Compound	Space group	Case	Method	Result	observed
calcium ferrite-type CaAl2O4	Pnma	-	harmonic phonons in HSE06 (as a correction to r2SCAN's)	HSE06 frequency of the softest zone-centre optic mode (negative when imaginary) 146 cm-1; HSE06 highest zone-center phonon frequency without the non-analytical correction 800 cm-1; HSE06-calculated lowest vibrational frequency among modes that double the unit cell (negative for an unstable mode) 91 cm-1; largest imaginary phonon frequency (HSE06, given as negative, 0 if none) 0 cm-1; highest phonon wavenumber from the HSE06 hybrid functional 813 cm-1; average phonon frequency (HSE06) 441 cm-1	-
tetragonal SnZnRu4Ta2	I4_1/amd	element: Sn	harmonic phonons in HSE06 (as a correction to r2SCAN's)	HSE06 frequency of the softest zone-centre optic mode (negative when imaginary) 127 cm-1; HSE06 highest zone-center phonon frequency without the non-analytical correction 261 cm-1; HSE06-calculated lowest vibrational frequency among modes that double the unit cell (negative for an unstable mode) 84 cm-1; largest imaginary phonon frequency (HSE06, given as negative, 0 if none) 0 cm-1; highest phonon wavenumber from the HSE06 hybrid functional 279 cm-1; average phonon frequency (HSE06) 182 cm-1	-
α-Li2O	-	element: O	harmonic phonons in HSE06 (as a correction to r2SCAN's)	HSE06 frequency of the softest zone-centre optic mode (negative when imaginary) 452 cm-1; HSE06 highest zone-center phonon frequency without the non-analytical correction 542 cm-1; HSE06-calculated lowest vibrational frequency among modes that double the unit cell (negative for an unstable mode) 242 cm-1; largest imaginary phonon frequency (HSE06, given as negative, 0 if none) 0 cm-1; highest phonon wavenumber from the HSE06 hybrid functional 744 cm-1; average phonon frequency (HSE06) 443 cm-1	highest zone-centre phonon = 520 cm⁻¹ (antifluorite, powder, Raman spectroscopy)
V2P2O7	C2/c	element: V	harmonic phonons in HSE06 (as a correction to r2SCAN's, with PBEsol+U's Born charges)	HSE06 frequency of the softest zone-centre optic mode (negative when imaginary) 32 cm-1; HSE06 highest zone-center phonon frequency without the non-analytical correction 1181 cm-1; HSE06-calculated lowest vibrational frequency among modes that double the unit cell (negative for an unstable mode) 73 cm-1; largest imaginary phonon frequency (HSE06, given as negative, 0 if none) 0 cm-1; highest phonon wavenumber from the HSE06 hybrid functional 1247 cm-1; average phonon frequency (HSE06) 501 cm-1	-
orthorhombic InRbBr2	Pnma	-	harmonic phonons in HSE06+D3 (as a correction to r2SCAN+rVV10's)	HSE06 frequency of the softest zone-centre optic mode (negative when imaginary) -12 cm-1; HSE06 highest zone-center phonon frequency without the non-analytical correction 234 cm-1; HSE06-calculated lowest vibrational frequency among modes that double the unit cell (negative for an unstable mode) -9 cm-1; largest imaginary phonon frequency (HSE06, given as negative, 0 if none) -12 cm-1; highest phonon wavenumber from the HSE06 hybrid functional 234 cm-1	-
rhombohedral IrSr4O6	R-3c	element: Sr	harmonic phonons in HSE06 (with PBEsol+U's Born charges)	HSE06 frequency of the softest zone-centre optic mode (negative when imaginary) 79 cm-1; HSE06 highest zone-center phonon frequency without the non-analytical correction 609 cm-1; HSE06-calculated lowest vibrational frequency among modes that double the unit cell (negative for an unstable mode) 52 cm-1; largest imaginary phonon frequency (HSE06, given as negative, 0 if none) 0 cm-1; highest phonon wavenumber from the HSE06 hybrid functional 609 cm-1; average phonon frequency (HSE06) 276 cm-1	-
tetragonal TaBO4	I4_1/amd	-	harmonic phonons in HSE06 (as a correction to r2SCAN's)	HSE06 frequency of the softest zone-centre optic mode (negative when imaginary) 169 cm-1; HSE06 highest zone-center phonon frequency without the non-analytical correction 1014 cm-1; HSE06-calculated lowest vibrational frequency among modes that double the unit cell (negative for an unstable mode) 101 cm-1; largest imaginary phonon frequency (HSE06, given as negative, 0 if none) 0 cm-1; maximum phonon frequency (HSE06) 1191 cm-1; average phonon frequency (HSE06) 554 cm-1	-